Simulation summary

alpha-LiAlO2 (R-3m), (11-20) surface, 8.5 Å film; PBE+D3(BJ); EA 2.33 eV
monoclinic sodium azide(100) surface, 11.8 Å film; HSE06@PBE; EA 0.89 eV
CuPt-type Ga₂AsSb(112̄0) surface, 10.6 Å film; DFT-LDA; EA 4.53 eV
KO₃Cl phase II(112̄0) surface (R3m), 5.7 Å film; r2SCAN meta-GGA (remark: doubtful); EA 0.68 eV
trigonal GaAl₂As₃(112̄0) surface (P3m1), 6.0 Å film; HSE06@PBE; EA 4.77 eV
zinc-blende CdTe (F-43m), (110) surface, 7.0 Å film; revPBE+D3(BJ); EA 3.65 eV; vs observed: CdTe (F-43m): electron affinity 4.28 eV
PbSb2O6-type calcium metaantimonate(112̄0) surface, 7.9 Å film; revTPSS; EA 5.25 eV
rhombohedral In₂Ga₂AlP₅(112̄0) surface (R3m), 6.0 Å film; GGA-PBE; EA 4.76 eV
rhombohedral NaBiTe₂(112̄0) surface (R3̄m), 4.5 Å film; GGA-PBE; EA 3.28 eV
monoclinic WMoS₂Te₂ (Cm), freestanding sheet, 1 layer; HSE06@PBE; EA 3.44 eV
α-GeSe (Pnma), sheet, 3 layers; r2SCAN meta-GGA; EA 3.60 eV; vs observed: GeSe (Pnma): electron affinity 4.27 eV (ionisation energy less the band gap)
trigonal In₂GaN₃(112̄0) surface (P3m1), 5.1 Å film; PBE+D3(BJ); EA 4.49 eV
mercuric telluride (HgTe), thin (110)-oriented layer, about 12 Å thick, with S for the outermost Te; HSE06@PBE; EA 5.08 eV
K2NaAlAs2 (Ibam), (010) surface, 15.1 Å film; HSE06@PBE; EA 1.09 eV
Sn₂SeS₃, neutral missing S atom in a sheet, 36-atom cell; DFT-LDA (remark: doubtful); EA 5.47 eV
trigonal CaCd₂As₂(112̄0) surface (P3̄m1), 6.7 Å film; BLYP; EA 4.00 eV